Calculated properties

| Compound | Space group | System | experiment | Method | Remark | Result |
|---|---|---|---|---|---|---|
| CaPoF6 | Pmn21 | - | - | HSE06 hybrid DFT | - | calculated E_g^dir 6.71 eV; mass density 5.65 g cm⁻³; decomposition energy (negative if stable) -21 meV per atom |
| BeCN2 | I-4m2, #119 | - | - | HSE06+D3 | - | net spin moment 0.00 μB/atom |
| Ac3Au3Sb4 (actinium gold antimonide) | I-43d, #220 | - | - | r2SCAN meta-GGA | - | E_form -1.07 eV atom⁻¹ |
| NaH (sodium hydride) | F-43m, #216 | - | NaH (Fm-3m): volume = 14.53 Å³/atom (diffraction) | r2SCAN meta-GGA | - | average volume per atom 17.5 A^3/atom |
| KVCl3 | Pnma | - | - | r2SCAN+rVV10 | - | calculated band-gap energy 2.67 eV |
| NiPdPt | Imm2 | - | - | DFT (PBE) | - | mass density 14.10 g cm⁻³; decomposition energy (negative if stable) 45 meV per atom; cohesive energy 4.69 eV atom⁻¹; DOS at E_F 1.60 per eV per atom |
| Rb2ZnO2 (rubidium zinc oxide) | I4/mmm, #139 | - | - | DFT (PBE) | - | E_form -1.27 eV atom⁻¹ |
| Tl4Fe3Cl12 | I4/mmm | - | - | r2SCAN+U+rVV10 fit to orders | - | magnon bandwidth from energy mapping 71 meV; θ_CW (fit to energies of magnetic configurations) -669 K; magnon velocity from energy mapping 33.2 km/s |
| CsNiBr3 | P63/mmc | - | - | r2SCAN+U+rVV10 | - | E_form -1.27 eV atom⁻¹ |
| Zr3Pd3BeSb2 | P3m1 | - | - | r2SCAN meta-GGA | - | mass density 7.63 g cm⁻³; decomposition energy (negative if stable) 127 meV per atom; cohesive energy 4.90 eV atom⁻¹; DOS at E_F 0.30 per eV per atom |
| Cl4Ge | P21/c, #14 | - | - | r2SCAN+D4 | without LO-TO splitting | highest Γ-point phonon frequency 454 1/cm |
| Rb2TiO3 | Cmcm | - | - | r2SCAN+rVV10 | - | net spin moment 0.00 μB/atom |
| Y2Ta2Co15 | R-3m | - | - | r2SCAN meta-GGA | - | average volume per atom 13.2 A^3/atom |
| AsPRu | Pmn21, #31 | start: r²SCAN | - | G0W0@r2SCAN | - | minimum direct gap from r²SCAN-based G₀W₀ 1.24 eV; G₀W₀/r²SCAN gap difference E_g(direct) − E_g(fundamental) 0.34 eV |
| LiNiAsO4 | Imma | element: Li | - | r2SCAN meta-GGA | - | mean binding energy of lithium in the compound 4.94 eV atom⁻¹; average voltage for full Li extraction 4.94 V; (V_filled − V_empty)/V_empty for Li insertion 8.4 %; energy above the convex hull of competing phases for the host emptied of all lithium 149 meV per atom; average deinsertion voltage V_av (100% of Li removed) 4.94 V |
| Co4O3(PO4)2 | P-1 | - | - | r2SCAN+U | - | calculated E_g^dir 1.99 eV |
| N2Nb4SSi | P-6m2, #187 | - | - | r2SCAN+rVV10 | - | net spin moment 0.00 μB/atom |
| ScTaN2 | P63/mmc | - | - | r2SCAN meta-GGA | - | average volume per atom 10.7 A^3/atom |
| AlHO2 | P21, #4 | - | - | HSE06 hybrid DFT | - | calculated band-gap energy 6.23 eV |
| β-BiF3 | - | - | - | r2SCAN meta-GGA | - | decomposition energy per F2 released 6.97 eV per molecule; mass of F2 liberated in step 1 per unit mass of starting material 21.4 % |
| 321 phase As2CNb3 | - | - | - | DFT (PBE) | - | incompressibility 189 GPa |
| Gd2AuAl6Si4 (gadolinium gold aluminum silicide) | R-3m, #166 | - | - | DFT (PBE) | - | net spin moment 1.08 μB/atom |
| LiPbBr3 (lithium lead bromide) | R-3, #148 | - | - | HSE06 hybrid DFT | - | calculated band-gap energy 3.95 eV |
| MgHfN2 (magnesium hafnium nitride) | R-3m, #166 | - | - | r2SCAN meta-GGA | - | mass density 8.54 g cm⁻³; decomposition energy (negative if stable) 13 meV per atom; cohesive energy 6.08 eV atom⁻¹ |
| B4C2Lu2O12 | P-1, #2 | - | - | r2SCAN meta-GGA | - | average volume per atom 11.8 A^3/atom |
| ThPtSn | F-43m | - | - | r2SCAN+rVV10 | - | modulus of rigidity 47 GPa; Young's modulus E 125 GPa |
| LiMnF3 | R3 | - | - | r2SCAN meta-GGA | the magnetic order is undecided | largest atomic magnetic moment 4.17 μB; saturation magnetization 0.79 T; energy of the lowest non-ferromagnetic order relative to the ferromagnetic state -9 meV per magnetic atom |
| Ra4Ba2Au3As3 | I4/mmm | - | - | r2SCAN+rVV10 | - | net spin moment 0.00 μB/atom |
| CdFe2S4 (cadmium iron sulfide) | Pc, #7 | - | - | r2SCAN meta-GGA | - | E_form -0.58 eV atom⁻¹ |
| Au2Sb3 (gold antimonide) | R-3m, #166 | - | - | r2SCAN+rVV10 | - | mass density 10.54 g cm⁻³; decomposition energy (negative if stable) 35 meV per atom; cohesive energy 3.22 eV atom⁻¹; DOS at E_F 0.50 per eV per atom |
| Cu2P2Si | I-42d, #122 | - | - | r2SCAN meta-GGA | - | mass density 4.61 g cm⁻³; decomposition energy (negative if stable) 10 meV per atom; cohesive energy 3.99 eV atom⁻¹; DOS at E_F 0.029 per eV per atom |
| Be3Ge2Li4O9 | P63cm, #185 | - | - | r2SCANh | - | calculated E_g^dir 7.19 eV; mass density 4.08 g cm⁻³; decomposition energy (negative if stable) 69 meV per atom |